{"formula": "monoclinic PbBr2 (lead bromide)", "sg": "P21/m", "xc": "HSEsol", "calculated minimum direct band gap [eV]": 3.74, "density [g/cm^3]": 6.19, "experimental value": "PbBr2 (Pnma): optical gap 3.97 eV (8 K, polarized reflectance), density 6.66 g/cm³ (given as specific gravity)"}
{"formula": "monoclinic LiBeBO3", "sg": "Cc", "xc": "DFT (r2SCAN)", "density [g/cm^3]": 2.60, "energy relative to the most stable decomposition products [meV atom⁻¹]": 56, "E_coh per atom [eV/atom]": 5.99}
{"formula": "tetragonal Li2CuGaP2 (lithium copper gallium phosphide)", "sg": "P-4m2", "xc": "r2SCAN+rVV10", "density [g/cm^3]": 3.94, "energy relative to the most stable decomposition products [meV atom⁻¹]": 45, "E_coh per atom [eV/atom]": 3.46}
{"formula": "monoclinic LiBO2", "sg": "P21", "xc": "hybrid DFT (HSE06)", "calculated electronic band gap [eV]": 6.99, "experimental value": "LiBO2 (P21/c): optical gap 7.56 eV (vacuum-UV transmission cutoff)"}
{"formula": "orthorhombic Ni2O3 (nickel oxide)", "sg": "Fddd", "xc": "r2SCAN+U", "volume per atom [Å³ per atom]": 9.7}
{"formula": "FeAuF6", "sg": "R-3", "xc": "r2SCAN+U", "largest atom-resolved magnetic moment [Bohr magnetons]": 4.00, "saturation magnetic polarisation Js [T]": 0.33, "E(lowest non-FM order) − E(FM) [meV per magnetic atom]": 65}
{"formula": "calcium ferrite-type NaV2O4", "xc": "r2SCANh", "magnetic moment per atom [μB/atom]": 0.00}
{"formula": "hexagonal Y2CI", "sg": "P63/mmc", "xc": "r2SCAN+rVV10", "calculated electronic band gap [eV]": 0.00}
{"formula": "L21 Co2FeSi", "xc": "DFT-PBE", "volume per atom [Å³ per atom]": 11.1}
{"formula": "tetragonal ordered Hg0.25Zn0.75Te", "sg": "P-4m2", "xc": "DFT (r2SCAN)", "E_f [eV/atom]": -0.47}
{"formula": "tetragonal intermetallic FeAl", "sg": "P4/mmm", "xc": "DFT (r2SCAN)", "density [g/cm^3]": 5.45, "E_coh per atom [eV/atom]": 4.33, "N(EF) [per eV per atom]": 0.501, "experimental value": "FeAl (Pm-3m): density 5.56 g/cm³"}
{"formula": "orthorhombic Ba2OBr2", "sg": "Ibam", "xc": "r2SCAN+rVV10", "E_f [eV/atom]": -2.75}
{"formula": "rhombohedral SrAlPbH (strontium aluminum lead hydride)", "sg": "R-3m", "xc": "r2SCANh", "E_f [eV/atom]": -0.44}
{"formula": "tetragonal Sc3Ti3Al2Ge2 (scandium titanium aluminum germanide)", "sg": "P4mm", "xc": "DFT-PBE", "volume per atom [Å³ per atom]": 18.3}
{"formula": "monoclinic ordered Hf0.5Zr0.5O2", "sg": "Pc", "xc": "hybrid DFT (HSE06)", "calculated minimum direct band gap [eV]": 5.94}
{"formula": "orthorhombic KMgInSb2 (potassium magnesium indium antimonide)", "sg": "Pnma", "xc": "r2SCAN+rVV10", "density [g/cm^3]": 4.32, "energy relative to the most stable decomposition products [meV atom⁻¹]": 28, "E_coh per atom [eV/atom]": 2.69}
{"formula": "hexagonal LaPtSb (lanthanum platinum antimonide)", "sg": "P63/mmc", "xc": "DFT-PBE", "E_f [eV/atom]": -1.17}
{"formula": "1T-SiTe2", "sg": "P-3m1", "xc": "r2SCAN+D4", "density [g/cm^3]": 5.58, "energy relative to the most stable decomposition products [meV atom⁻¹]": 131, "N(EF) [per eV per atom]": 0.49, "experimental value": "SiTe2 (phase not stated): density 4.39 g/cm³"}
{"formula": "orthorhombic Na2HfO3 (sodium hafnium oxide)", "sg": "Immm", "xc": "hybrid DFT (HSE06)", "calculated electronic band gap [eV]": 5.25}
{"formula": "trigonal VTcBr6 (vanadium technetium bromide)", "sg": "P-31m", "xc": "r2SCAN+U+rVV10", "largest atom-resolved magnetic moment [Bohr magnetons]": 2.30, "saturation magnetic polarisation Js [T]": 0.00, "E(lowest non-FM order) − E(FM) [meV per magnetic atom]": -126}
{"formula": "tetragonal intermetallic W4Fe11Al5", "sg": "I4/m", "xc": "DFT (r2SCAN)", "largest atom-resolved magnetic moment [Bohr magnetons]": 2.90, "saturation magnetic polarisation Js [T]": 0.00, "unsigned degree of spin polarisation at EF [%]": 0.0}
{"formula": "monoclinic LiBi2SbO6", "sg": "C2/c", "xc": "hybrid DFT (HSE06)", "magnetic moment per atom [μB/atom]": 0.00}
{"formula": "cubic Sr2AlOsO6 (strontium aluminum osmium oxide)", "sg": "Fm-3m", "xc": "hybrid DFT (HSE06)", "density [g/cm^3]": 7.10}
{"formula": "Cs2PoCl6", "sg": "Fm-3m", "xc": "r2SCAN+rVV10", "E_f [eV/atom]": -1.70}
{"formula": "tetragonal LiAlGeSe4", "sg": "I-4", "xc": "hybrid DFT (HSE06)", "calculated minimum direct band gap [eV]": 3.15}
{"formula": "rhombohedral MnF3 (manganese fluoride)", "sg": "R-3", "case": "u: 5.5, double counting: following, kelvin: 600", "xc": "PBEsol+DMFT at 600 K with U = 5.5 eV", "magnetic-ion contribution to the states at the poorer edge of the DMFT gap (0 if there is no gap or a wide band sets it) [%]": 50}
{"formula": "TlCu2VO4", "sg": "P42/nmc", "xc": "DFT (r2SCAN)", "calculated minimum direct band gap [eV]": 2.39}
{"formula": "trigonal ordered Cs0.5Na0.5H", "sg": "P3121", "xc": "DFT (r2SCAN)", "compression modulus [GPa]": 12}
{"formula": "hexagonal TaOsB (tantalum osmium boride)", "sg": "P-62m", "xc": "DFT-PBE", "density [g/cm^3]": 16.83, "energy relative to the most stable decomposition products [meV atom⁻¹]": 70, "E_coh per atom [eV/atom]": 8.08, "N(EF) [per eV per atom]": 0.66}
{"formula": "rhombohedral K2Lu5Au3O10 (potassium lutetium gold oxide)", "sg": "R-3m", "xc": "hybrid DFT (HSE06)", "calculated electronic band gap [eV]": 3.59}
{"formula": "BaSrHf2O6", "sg": "Pmma", "xc": "hybrid DFT (HSE06)", "calculated minimum direct band gap [eV]": 5.46}
{"formula": "BaCaGe", "sg": "Pnma", "xc": "r2SCAN+rVV10", "E_f [eV/atom]": -0.73}